Calculations on a (11-20)-oriented InGaBP3 surface (space group P3m1) (3.7 Å thick) with HSEsol yield an ionization energy of 5.95 eV.

With revTPSS, we obtain for a neutral aluminum vacancy (VAl) in YScAlN3 (space group P3m1) (calculated in a cell of 24 atoms) (remark: doubtful: the moment doesn't fit the electron count, so bands are partly filled on this k-mesh) a net spin moment of the cell of 1.292 μB and a largest spin moment on one atom of 0.185 μB.

Calculations on a neutral Se vacancy in a sheet of TiSSe (36-atom cell) with DFT-LDA (remark: doubtful) yield a work function of 5.62 eV.

With PBE+D3(BJ), we obtain for ZnCdIn4O8 (space group F-43m) (remark: doubtful: it includes the strain energy of another functional's geometry) a formation energy of -1.49 eV/atom.

Calculations on a neutral molybdenum vacancy (VMo) in bcc molybdenum (pure-element reservoirs, 32-atom supercell) with MEAM (force field) yield a formation energy of 3.17 eV. Experimentally, Mo (Im-3m) has a vacancy formation energy of 3 eV (by positron annihilation).

With r2SCAN meta-GGA, we obtain for CdZn2O3 (space group R3) a hole mass (harmonic mean over directions) of 0.394 m_e.

With PBE+D3, we obtain for a neutral oxygen vacancy (VO) (site 3 of 3) in Sn3GeO8 (space group Immm) (pure-element reservoirs, 24-atom supercell) (remark: doubtful: it includes the strain energy of another functional's geometry) a formation energy of 3.54 eV.

Calculations on a sheet of InGaS2 (space group R3m) (2 layers) with PBE+D3(BJ) yield a calculated smallest direct gap of 1.518 eV.

With DFT (PBE), we obtain for OsRuAl4 (space group C2/m) (remark: doubtful: the gap is so narrow that the bands may be crossed or inverted) a calculated band gap of 0.04 eV.

Calculations on In8PN3As4 (space group R3m) with DFT (PBEsol) yield a density of 5.937 g/cm³, a mean distance to the nearest neighbour of 2.331 Å, a lattice constant a of 7.918 Å, a lattice constant c of 19.95 Å, a mean distance from P to its 4 nearest neighbours of 2.536 Å and a mean distance from N to its 4 nearest neighbours of 2.270 Å.

Calculations on the (111) surface of Cu (space group Fm-3m) (4.1 Å film) with DFT (PBEsol) yield a mean distance to the nearest neighbour of 2.507 Å, a distance between the film's outermost nuclei of 2.040 Å and a shortest distance between two atoms of 2.507 Å.

Calculations on a neutral oxygen vacancy (VO) in rutile stannic oxide (tin-rich, 24 atoms/cell) with SCAN (remark: doubtful: it includes the strain energy of another functional's geometry) yield a formation energy of 1.85 eV.

With DFT (PBE), we obtain for a film, in (001) orientation, of ZrNi (thickness ~8 Å, Si replacing the outermost Ni atoms) a mean distance to the nearest neighbour of 2.592 Å, a height between the outermost atoms of 6.268 Å and a distance from a replaced site to the nearest atom of the rest of the film of 2.532 Å.

With DFT (PBE), we obtain for a (001)-oriented Ni3Sn2Sb2 surface (space group C2/m) (10.4 Å thick) a surface energy of 0.64 J/m2.

Calculations on germanium on the aluminum site (GeAl) in InAlSb2 (space group P3m1) (-1% biaxial strain in the (0001) plane, 1/9 doping) with DFT (PBEsol) yield a lattice constant a of 4.425 Å, a lattice constant c of 7.407 Å, a mean distance from the doped site to its 4 nearest neighbours of 2.733 Å and a change in volume per atom of 0.166 %.

Calculations on a (101)-oriented C16 Zr2Ni surface (8.0 Å thick) with DFT-LDA (remark: doubtful: it includes the strain energy of another functional's geometry) yield a surface energy of 2.10 J/m2.